Simulation summary

cubic SrSnO3 (space group Pm-3m); SCAN; cell volume per atom 13.4 Å³/atom [measured: SrSnO3 (Pnma): volume = 13.13 Å³/atom (diffraction)]
β-Si₃N₄, uniaxial strain ε = +1.2% along [112̄0]; GGA-PBEsol; cell parameter along the c axis 2.907 Å; density 3.159 g/cm3; average distance from each atom to its closest neighbor 1.739 Å; minimum first-shell distance around N 1.735 Å; maximum first-shell bond length around nitrogen 1.748 Å; average Poisson strain -0.328 % [measured: unstrained Si3N4 (P63/m): a = 7.604, c = 2.906 Å (295 K, diffraction); unstrained Si3N4 (β, P63/m): density = 3.2 g/cm³ (whisker)]
rhombohedral InZnScO₄ (space group R3m); SevenNet-l3i5 (machine-learned potential); cell volume per atom 13.1 Å³/atom
W5Ge3 (space group P63/mcm), +0.75% biaxial strain in the (0001) plane; r2SCAN meta-GGA; N(E) within ~0.4 eV of EF 0.668 states/eV per atom